According to r²SCAN, ScTiCo2 (I4/mmm) (remark: doubtful) has a lattice constant a of 4.332 angstrom, a length of lattice vector c of 6.119 angstrom, a theoretical density of 6.095 g/cm³, a nearest-neighbor distance averaged over all atoms of 2.651 angstrom and a mean Ti–neighbor distance (8 nearest neighbors) of 2.652 angstrom.

According to r²SCAN, SiC (carborundum) (#24) has a lattice constant a of 4.378 angstrom, a lattice parameter b of 4.477 angstrom, a length of lattice vector c of 8.965 angstrom, a theoretical density of 3.031 g/cm³ and a nearest-neighbor distance averaged over all atoms of 1.802 angstrom. In the lab, SiC (α, P63mc) shows a density of 3.2 g/cm³ (ceramic, sintered).

According to r²SCAN, SnGe₄C (#119) (under 1 GPa pressure) has a lattice constant a of 3.829 angstrom, a length of lattice vector c of 16.66 angstrom, a theoretical density of 5.727 g/cm³, a nearest-neighbor distance averaged over all atoms of 2.313 angstrom, a min. Sn–1NN distance of 2.548 angstrom and a longest Sn bond length in the first coordination shell of 2.548 angstrom.

According to r²SCAN, Sr₂GeO₄ (strontium orthogermanate) (#139) (+2% equibiaxial strain in (001)) has a lattice constant a of 3.912 angstrom, a length of lattice vector c of 12.19 angstrom, a theoretical density of 5.554 g/cm³, a nearest-neighbor distance averaged over all atoms of 2.069 angstrom, a min. Ge–1NN distance of 1.874 angstrom and a longest Ge bond length in the first coordination shell of 1.956 angstrom.

According to r²SCAN, IrCu₈ (#139) (uniaxial [110] strain of +1.5%) has a lattice constant a of 7.656 angstrom, a length of lattice vector c of 3.638 angstrom, a theoretical density of 10.91 g/cm³, a nearest-neighbor distance averaged over all atoms of 2.520 angstrom, a min. Ir–1NN distance of 2.571 angstrom and a longest Ir bond length in the first coordination shell of 2.595 angstrom.

At the r²SCAN level, Ru₂RhAl₃ (#65) shows a lattice constant a of 4.215 angstrom, a lattice parameter b of 12.65 angstrom, a length of lattice vector c of 2.976 angstrom, a theoretical density of 8.078 g/cm³ and a nearest-neighbor distance averaged over all atoms of 2.571 angstrom.

At the r²SCAN level, B3 magnesium monosulfide shows a lattice constant a of 5.653 angstrom, a theoretical density of 2.072 g/cm³, a nearest-neighbor distance averaged over all atoms of 2.448 angstrom and a mean S–neighbor distance (4 nearest neighbors) of 2.448 angstrom. Experiment gives it a = 5.62 Å (zincblende). Experiment gives MgS (cubic, Fm-3m) a density of 2.68 g/cm³ (298 K).

According to r²SCAN, PbCd₂SeTe₂ (#8) has a lattice constant a of 15.44 angstrom, a lattice parameter b of 4.539 angstrom, a length of lattice vector c of 6.641 angstrom, a theoretical density of 5.830 g/cm³, a nearest-neighbor distance averaged over all atoms of 2.783 angstrom and a lattice angle β of the conventional cell of 110.3 deg.

According to r²SCAN, 3R-silver gallate (uniaxial [0001] strain of -1%) has a lattice constant a of 2.998 angstrom, a length of lattice vector c of 18.45 angstrom, a theoretical density of 7.270 g/cm³, a nearest-neighbor distance averaged over all atoms of 2.017 angstrom, a min. Ag–1NN distance of 2.081 angstrom and a longest Ag bond length in the first coordination shell of 2.081 angstrom. Experimentally, unstrained AgGaO2 (3-layer polytype, R-3m) has a = 2.989, c = 18.534 Å (powder).

According to PBEsol, MnCr₂Se₄ (#2) has a lattice constant a of 3.572 angstrom, a lattice parameter b of 6.234 angstrom, a length of lattice vector c of 6.783 angstrom, a theoretical density of 6.095 g/cm³, a nearest-neighbor distance averaged over all atoms of 2.495 angstrom and a min. Mn–1NN distance of 2.552 angstrom.

According to r²SCAN, SrCa₂P₂ (#164) has a lattice constant a of 4.705 angstrom, a length of lattice vector c of 7.492 angstrom, a theoretical density of 2.655 g/cm³ and a nearest-neighbor distance averaged over all atoms of 2.924 angstrom.

According to r²SCAN, TiCrRu5Ir (Amm2) (at 4 GPa) has a lattice constant a of 3.754 angstrom, a lattice parameter b of 7.584 angstrom, a length of lattice vector c of 7.565 angstrom, a theoretical density of 12.30 g/cm³, a nearest-neighbor distance averaged over all atoms of 2.590 angstrom and a min. Cr–1NN distance of 2.554 angstrom.

According to rVV10, ZrSnS₂Te₂ (#156) (uniaxial [112̄0] strain of -1.5%) has a lattice constant a of 3.912 angstrom, a length of lattice vector c of 12.76 angstrom, a theoretical density of 5.247 g/cm³, a nearest-neighbor distance averaged over all atoms of 2.734 angstrom, a min. Sn–1NN distance of 2.664 angstrom and a longest Sn bond length in the first coordination shell of 2.976 angstrom.

At the HSE06 level, ScGaN₂ (#10) (-1.2% equibiaxial strain in (100)) shows a lattice constant a of 5.357 angstrom, a lattice parameter b of 3.054 angstrom, a length of lattice vector c of 7.481 angstrom, a theoretical density of 5.809 g/cm³, a nearest-neighbor distance averaged over all atoms of 2.120 angstrom and a min. Ga–1NN distance of 2.088 angstrom.

According to r²SCAN, YRhC₂ (#38) has a lattice constant a of 3.520 angstrom, a lattice parameter b of 4.666 angstrom, a length of lattice vector c of 6.497 angstrom, a theoretical density of 6.719 g/cm³, a nearest-neighbor distance averaged over all atoms of 1.865 angstrom and a min. Rh–1NN distance of 2.064 angstrom.

According to r²SCAN, Si5CGe4 (R3m) (-1% uniaxial strain along [0001]) has a lattice constant a of 3.782 angstrom, a length of lattice vector c of 45.91 angstrom, a theoretical density of 3.880 g/cm³, a nearest-neighbor distance averaged over all atoms of 2.242 angstrom, a min. Ge–1NN distance of 2.338 angstrom and a longest Ge bond length in the first coordination shell of 2.376 angstrom.

At the r²SCAN level, AlBNP (#156) shows a lattice constant a of 3.157 angstrom, a length of lattice vector c of 5.305 angstrom, a theoretical density of 3.001 g/cm³, a nearest-neighbor distance averaged over all atoms of 1.772 angstrom, a min. N–1NN distance of 1.607 angstrom and a longest N bond length in the first coordination shell of 1.607 angstrom.

At the r²SCAN level, CaAuP (P63/mmc) shows a lattice constant a of 4.262 angstrom, a length of lattice vector c of 7.931 angstrom, a theoretical density of 7.135 g/cm³, a nearest-neighbor distance averaged over all atoms of 2.694 angstrom and a mean Au–neighbor distance (3 nearest neighbors) of 2.461 angstrom. Experimentally, it has a = 4.245, c = 7.87 Å (diffraction).

According to r²SCAN, SrPt₂Al (#166) has a lattice constant a of 4.327 angstrom, a length of lattice vector c of 16.24 angstrom, a theoretical density of 9.550 g/cm³ and a nearest-neighbor distance averaged over all atoms of 2.740 angstrom.

At the HSE06 level, rocksalt lead monoselenide shows a lattice constant a of 6.171 angstrom, a theoretical density of 8.087 g/cm³, a nearest-neighbor distance averaged over all atoms of 3.086 angstrom, a min. Pb–1NN distance of 3.086 angstrom and a longest Pb bond length in the first coordination shell of 3.086 angstrom. As measured, it has a = 6.097 Å (rock salt, 1.2 K, neutron powder diffraction) and a density of 8.15 g/cm³ (300 K).

At the r²SCAN level, TaVWRu (#99) (uniaxial [110] strain of -1.5%) shows a lattice constant a of 3.100 angstrom, a length of lattice vector c of 6.269 angstrom, a theoretical density of 14.24 g/cm³, a nearest-neighbor distance averaged over all atoms of 2.642 angstrom, a min. W–1NN distance of 2.609 angstrom and a longest W bond length in the first coordination shell of 3.266 angstrom.

At the r²SCAN level, SrCaAu₂Ga₂ (#164) (uniaxial [11̄00] strain of +0.75%) shows a lattice constant a of 4.597 angstrom, a length of lattice vector c of 7.651 angstrom, a theoretical density of 7.879 g/cm³, a nearest-neighbor distance averaged over all atoms of 2.850 angstrom, a min. Au–1NN distance of 2.642 angstrom and a longest Au bond length in the first coordination shell of 2.659 angstrom.

At the r²SCAN level, ScAlN2 (P4/mmm) (+2.4% biaxial strain in the (001) plane) shows a lattice constant a of 3.123 angstrom, a length of lattice vector c of 4.258 angstrom, a theoretical density of 3.998 g/cm³, a nearest-neighbor distance averaged over all atoms of 2.129 angstrom, a min. Al–1NN distance of 2.129 angstrom and a longest Al bond length in the first coordination shell of 2.208 angstrom.

According to HSE06, Sr₃Zn₃BiAs₂H₃ (#146) (under 10 GPa pressure) has a lattice constant a of 7.249 angstrom, a length of lattice vector c of 13.53 angstrom, a theoretical density of 6.640 g/cm³, a nearest-neighbor distance averaged over all atoms of 2.074 angstrom, a min. Sr–1NN distance of 2.415 angstrom and a longest Sr bond length in the first coordination shell of 2.457 angstrom.

According to r²SCAN, SnGe₇Si₄ (#1) (-0.8% equibiaxial strain in (001)) has a lattice constant a of 6.881 angstrom, a lattice parameter b of 6.881 angstrom, a length of lattice vector c of 6.949 angstrom, a theoretical density of 4.565 g/cm³, a nearest-neighbor distance averaged over all atoms of 2.402 angstrom and a min. Sn–1NN distance of 2.556 angstrom.

At the r²SCAN level, MnGa4 (Im-3m) (at 2 GPa) shows a lattice constant a of 5.532 angstrom, a theoretical density of 6.551 g/cm³, a nearest-neighbor distance averaged over all atoms of 2.395 angstrom, a min. Ga–1NN distance of 2.395 angstrom, a longest Ga bond length in the first coordination shell of 2.395 angstrom and a volumetric strain of -2.156 %. In experiments on MnGa4 (cubic PtHg4 type, Im-3m) at ambient pressure, a = 5.596 Å (300 K, powder X-ray diffraction).

According to r²SCAN, Hf₃Al₂B₄ (#155) has a lattice constant a of 5.992 angstrom, a length of lattice vector c of 10.77 angstrom, a theoretical density of 9.414 g/cm³, a nearest-neighbor distance averaged over all atoms of 2.105 angstrom, a min. B–1NN distance of 1.784 angstrom and a longest B bond length in the first coordination shell of 1.784 angstrom.

At the HSE06+D3 level, In₂Ga₂SSe₃ (#8) shows a lattice constant a of 16.86 angstrom, a lattice parameter b of 3.826 angstrom, a length of lattice vector c of 6.673 angstrom, a theoretical density of 4.967 g/cm³, a nearest-neighbor distance averaged over all atoms of 2.461 angstrom and a lattice angle β of the conventional cell of 97.60 deg.

According to r²SCAN, HfZr3CN3 (P3m1) has a lattice constant a of 3.199 angstrom, a length of lattice vector c of 11.02 angstrom, a theoretical density of 8.606 g/cm³ and a nearest-neighbor distance averaged over all atoms of 2.281 angstrom.

According to r²SCAN, CsKBe₂Br₆ (#8) (-0.75% equibiaxial strain in (100)) has a lattice constant a of 14.21 angstrom, a lattice parameter b of 7.366 angstrom, a length of lattice vector c of 6.121 angstrom, a theoretical density of 3.471 g/cm³, a nearest-neighbor distance averaged over all atoms of 2.426 angstrom and a min. Br–1NN distance of 2.144 angstrom.

At the r²SCAN+D3(BJ) level, Ga4Se3S (P63mc) (-1.2% biaxial strain in the (0001) plane) shows a lattice constant a of 3.667 angstrom, a length of lattice vector c of 32.12 angstrom, a theoretical density of 4.863 g/cm³, a nearest-neighbor distance averaged over all atoms of 2.410 angstrom, a min. Ga–1NN distance of 2.354 angstrom and a longest Ga bond length in the first coordination shell of 2.432 angstrom.

At the r²SCAN level, NaH₃N₃C₃O₃Cl (#160) (-0.75% equibiaxial strain in (0001)) shows a lattice constant a of 8.000 angstrom, a length of lattice vector c of 10.14 angstrom, a theoretical density of 1.663 g/cm³, a nearest-neighbor distance averaged over all atoms of 1.280 angstrom, a min. N–1NN distance of 1.028 angstrom and a longest N bond length in the first coordination shell of 1.028 angstrom.